Calculated properties

[r2SCANh] monoclinic Ba2MnO6Si (P21, no. 4): r²SCANh bandgap Eg = 3.94 eV, Eg,dir − Eg (r2SCANh) = 0.02 eV
[r2SCANh] orthorhombic Fe2MnO4 (Imma, no. 74): r²SCANh bandgap Eg = 0.75 eV, Eg,dir − Eg (r2SCANh) = 1.09 eV; vs experimental value: Fe2MnO4 (Fd-3m): optical gap = 1.5 eV (nanostructure, 6 nm, diffuse reflectance)